DFT results

Calculations on CrRh2Te4 in C2/m, monoclinic with PBEsol yield a volume of 22 Å³ per atom.

Calculations on Al8GaInN10 in P4/m, tetragonal with PET-OMat-S (machine-learned potential) yield a volume of 9 Å³ per atom.

Calculations on HfNiSi2Ti in Pmc2_1, orthorhombic with PBEsol yield a volume of 14 Å³ per atom.

With EAM (force field), we obtain for Au3Cu in R-3m a volume of 15 Å³ per atom. In experiments on Au3Cu (Pm-3m), the volume is 15.76 Å³/atom (diffraction).

With r2SCAN+D4, we obtain for CaMg2Zn9 in C2/m, monoclinic a volume of 16 Å³ per atom.

Calculations on Ag2O3 in Fdd2 with HSE06 yield a volume of 13 Å³ per atom. In experiments on it, the volume is 12.36 Å³/atom (diffraction).

With r2SCAN+D3(BJ), we obtain for NbS2 in Cm, monoclinic a volume of 19 Å³ per atom.

Calculations on Ge3N4O3Y2 in P-42_1m, tetragonal with r²SCAN yield a volume of 13 Å³ per atom.

With HSE12s, we obtain for GeSe in P6_3/mmc, hexagonal a volume of 22 Å³ per atom. Experiment gives GeSe (Pnma) a volume of 22.91 Å³/atom (diffraction).

With MACE-MPA-0 (machine-learned potential), we obtain for LaSi in Cmcm a volume of 25 Å³ per atom. When LaSi (Pnma) is measured, the volume is 25.16 Å³/atom (diffraction).

With SevenNet-l3i5 (machine-learned potential), we obtain for HfZr5C4N2 in C2/m a volume of 13 Å³ per atom.

Calculations on GaIn3Se2Te2 in Pm, monoclinic with MACE-MPA-0+D3(BJ) (machine-learned potential) yield a volume of 31 Å³ per atom.

With PBEsol, we obtain for As4Ga2MgSi in I-42m, tetragonal a volume of 23 Å³ per atom.

With r²SCAN, we obtain for HfTi3Mn2 in P4/mmm a volume of 15 Å³ per atom.

Calculations on Pb3S4Sn in C2/m, monoclinic with MACE-MPA-0 (machine-learned potential) yield a volume of 27 Å³ per atom.

With rev-vdW-DF2, we obtain for As2Mn2S3Se5 in P1, triclinic a volume of 21 Å³ per atom.